{"formula": "SrCuO2", "sg": "Cmcm, no. 63", "xc": "DFT-PBE", "volume [Å³/atom]": 15.1}
{"formula": "nevskite (BiSe)", "sg": "P-3m1, no. 164", "case": "biaxially strained by +1.6% in the (0001) plane", "observed": "unstrained BiSe (Fm-3m): volume 26.87 Å³/atom (diffraction)", "xc": "PBE+D3(BJ)", "volume [Å³/atom]": 29.4}
{"formula": "Co3NiAl4", "sg": "Im-3m, no. 229", "xc": "PET-OMat-S (machine-learned potential)", "volume [Å³/atom]": 11.7}
{"formula": "Sn3Si7", "sg": "R3m, no. 160", "case": "+1% [11-20] uniaxial strain", "xc": "DFT-PBEsol", "volume [Å³/atom]": 24.1}
{"formula": "delta-AuSn", "case": "biaxially strained by +1% in the (10-10) plane", "observed": "unstrained AuSn (P63/mmc): volume 22.35 Å³/atom (diffraction)", "xc": "DFT-PBEsol", "volume [Å³/atom]": 22.6}
{"formula": "Al4PSb2As", "sg": "Pm, no. 6", "xc": "PBEsol+D3(BJ)", "volume [Å³/atom]": 24.8}
{"formula": "In3AlP4", "sg": "P3m1, no. 156", "xc": "MACE-MPA-0 (machine-learned potential)", "volume [Å³/atom]": 25.1}
{"formula": "CdCu2O3", "sg": "P3m1, no. 156", "xc": "DFT-PBE", "volume [Å³/atom]": 13.3}
{"formula": "In2AlP3", "sg": "P3m1, no. 156", "xc": "DFT-PBEsol", "volume [Å³/atom]": 23.7}
{"formula": "Na2TaNbO6", "sg": "R-3, no. 148", "xc": "MS2", "volume [Å³/atom]": 11.9}
{"formula": "La2Y2Al2O9", "sg": "P3m1, no. 156", "xc": "MACE-MPA-0 (machine-learned potential)", "volume [Å³/atom]": 13.2}
{"formula": "CrNb2CN2", "sg": "Imm2, no. 44", "xc": "DFT-PBEsol", "volume [Å³/atom]": 10.0}
{"formula": "SnWO5", "sg": "Amm2, no. 38", "xc": "MACE-MPA-0 (machine-learned potential)", "volume [Å³/atom]": 14.5}
{"formula": "NbFeZn2", "sg": "P4/mmm, no. 123", "xc": "DFT-PBEsol", "volume [Å³/atom]": 13.9}
{"formula": "HfTi6C7", "sg": "R-3m, no. 166", "case": "biaxially strained by -1.5% in the (0001) plane", "xc": "PET-OMat-S (machine-learned potential)", "volume [Å³/atom]": 10.3}
{"formula": "NaTaS3", "sg": "R3c, no. 161", "xc": "PET-OMAD-S+D3(BJ) (machine-learned potential)", "volume [Å³/atom]": 20.1}
{"formula": "MgSO", "sg": "R3m, no. 160", "case": "biaxially strained by +0.8% in the (0001) plane", "xc": "DFT-PBEsol", "volume [Å³/atom]": 14.6}
{"formula": "AgCoO2", "sg": "R-3m", "xc": "DFT (r2SCAN)", "volume [Å³/atom]": 10.3}
{"formula": "SiGe", "sg": "P3m1, no. 156", "case": "under an applied pressure of 3 GPa", "xc": "GFN1-xTB (tight binding)", "volume [Å³/atom]": 22.3}
{"formula": "Na2PtH4", "sg": "I4/mmm", "case": "+1.5% biaxial strain in the (100) plane", "observed": "unstrained Na2PtH4 (I4/mmm): volume 13.49 Å³/atom (diffraction)", "xc": "DFT-PBEsol", "volume [Å³/atom]": 13.1}
{"formula": "B1 ZrN", "observed": "volume 11.99 Å³/atom (diffraction)", "xc": "vdW-DF-cx", "volume [Å³/atom]": 11.9}
{"formula": "Ho", "sg": "P63/mmc", "observed": "volume 31.12 Å³/atom (diffraction)", "xc": "CHGNet 0.3.0 (machine-learned potential)", "volume [Å³/atom]": 31.0}
{"formula": "Nb4CN3", "sg": "Cmmm, no. 65", "xc": "LAK", "volume [Å³/atom]": 11.2}
{"formula": "ZrTiNi2Si4", "sg": "Pm, no. 6", "xc": "DFT (LDA)", "volume [Å³/atom]": 13.2}
{"formula": "Co6PtNi", "sg": "P-6m2, no. 187", "xc": "DFT-PBEsol", "volume [Å³/atom]": 11.0}
{"formula": "B2 TiCo", "xc": "DFT-PBE", "volume [Å³/atom]": 13.2}
{"formula": "GaAlN2", "sg": "P3m1, no. 156", "xc": "CHGNet 0.3.0 (machine-learned potential)", "volume [Å³/atom]": 11.2}
{"formula": "GaAl2P3", "sg": "P3m1, no. 156", "xc": "GFN1-xTB (tight binding)", "volume [Å³/atom]": 21.8}
{"formula": "NaCl-type BAs", "observed": "BAs (F-43m): volume 13.63 Å³/atom (diffraction)", "xc": "DFT-PBE", "volume [Å³/atom]": 12.3}
{"formula": "Pt3NiGe2Si2", "sg": "Pm, no. 6", "case": "+1.2% [010] uniaxial strain", "xc": "SevenNet-0 (machine-learned potential)", "volume [Å³/atom]": 15.4}
{"formula": "Hg4ZnSe5", "sg": "R3m", "case": "-1% biaxial strain in the (0001) plane", "xc": "Stillinger-Weber (force field)", "volume [Å³/atom]": 26.6}
{"formula": "NiAgAl2", "sg": "R3m", "case": "-3% biaxial strain in the (0001) plane", "xc": "EAM (force field)", "remark": "doubtful: it relaxed to a cell whose proportions differ from the given one's by over 8%", "volume [Å³/atom]": 15.0}